K3GaH6 (Fm-3m) / PET-OMAD-S (machine-learned potential) / volume: 15.2 Å³/atom
ordered SnS₁.₂Se₀.₈ (C2/m, monoclinic) / rVV10 / volume: 25.0 Å³/atom
Fe1 Ni1 Pd1 Pt1 (I-4m2, tetragonal) / PET-OMat-S (machine-learned potential) / volume: 13.1 Å³/atom
Al1 Mo1 Ti2 (P4/mmm, tetragonal) / r²SCAN+SOC / volume: 16.0 Å³/atom
Ba4 Bi5 Sn2 (P2/m, monoclinic) / DFT-PBEsol / volume: 36.5 Å³/atom
Co1 Fe1 Ga1 Rh1 (F-43m, cubic) / DFT-r2SCAN / volume: 12.6 Å³/atom
triiron silicide (Fm-3m, cubic) / SevenNet-0 (machine-learned potential) / volume: 11.0 Å³/atom; vs lab value: volume = 11.34 Å³/atom (diffraction)
Li1 Lu3 Na2 Rh3 Sb3 (Imm2, orthorhombic) / DFT-r2SCAN / volume: 18.4 Å³/atom
Ta7NbC4 (Pm) / DFT-PBEsol / volume: 13.6 Å³/atom
Ni8 Ru1 (I4/mmm, tetragonal) / DFT-HSE06 / volume: 11.6 Å³/atom
Cr1 Ru2 V1 (P4/mmm, tetragonal) / r²SCAN-L / volume: 13.5 Å³/atom
MgZn4Se4Te (Imm2) / DFT-PBEsol / volume: 24.2 Å³/atom
HfNH (F-43m) / DFT-HSE06 / volume: 10.0 Å³/atom
Cs2Al2P2S (C2/m) / PET-OMAD-S (machine-learned potential) / volume: 27.1 Å³/atom
S4 Sc4 Se1 (P-1, triclinic) / DFT-r2SCAN / volume: 20.4 Å³/atom
Hf1 S2 Te2 Zr1 (Cm, monoclinic) / r²SCAN+D3(BJ)-ATM+SOC / volume: 27.3 Å³/atom